| compound | symmetry | theory | result | experiment |
|---|---|---|---|---|
| InF3 | R-3c | r2SCAN+U+rVV10 | volume 14.0 Å³ per atom | volume 15.19 Å³/atom (diffraction) |
| barium hafnium oxide Ba2HfO4 | I4/mmm, no. 139 | DFT-r2SCAN | bulk modulus 120 GPa | - |
| radium strontium bismuth oxide Ra4Sr2Bi2O11 | C2, no. 5 | DFT-r2SCAN | calculated band gap 1.75 eV | - |
| double perovskite Ba2MnWO6 | Fm-3m | PBE+U | formation energy -2.72 eV per atom | - |